- Ni2MnGa, film, in (100) orientation,, ~8 Å thick ({110} of the parent tetragonal lattice), outermost Mn replaced by Re: DFT-PBE net magnetic moment μ 0.6 Bohr magnetons per atom
- (010) Ir5CoAl6 surface [Cmmm, orthorhombic], 12.7 Å thick: DFT-PBE net magnetic moment μ 0.0 Bohr magnetons per atom
- (110) Fe2PtPd surface [Pmmm, orthorhombic], 6.5 Å thick: DFT-PBE net magnetic moment μ 1.7 Bohr magnetons per atom
- (110) L10 NiFe surface [P4/mmm, tetragonal], 3.5 Å thick: DFT-r2SCAN net magnetic moment μ 1.9 Bohr magnetons per atom
- VTiO4 [Cmmm, orthorhombic]: BLYP net magnetic moment μ 0.2 Bohr magnetons per atom
- La2CoNi7Zn2 [P-6m2, hexagonal]: optB88-vdW net magnetic moment μ 0.1 Bohr magnetons per atom
- BaSrMnSnO6 [P3m1, trigonal]: AM05+U net magnetic moment μ 0.3 Bohr magnetons per atom
- (111) bcc elemental iron surface, 14.6 Å thick: DFT-PBE net magnetic moment μ 2.2 Bohr magnetons per atom
- Fe2P2S3Se3 [Cm], sheet, 2 layers: rVV10 net magnetic moment μ 0.8 Bohr magnetons per atom
- B20 manganese silicide [P2_13, cubic]: DFT-r2SCAN net magnetic moment μ 1.0 Bohr magnetons per atom [measured: saturation moment per atom 0.2 μB (cubic B20, single crystal, SQUID magnetometry)]
- K3RbNi2O4 [Amm2, orthorhombic]: DFT-r2SCAN net magnetic moment μ 0.4 Bohr magnetons per atom
- (110) L10 CoNi surface, 8.6 Å thick: DFT-PBEsol net magnetic moment μ 1.2 Bohr magnetons per atom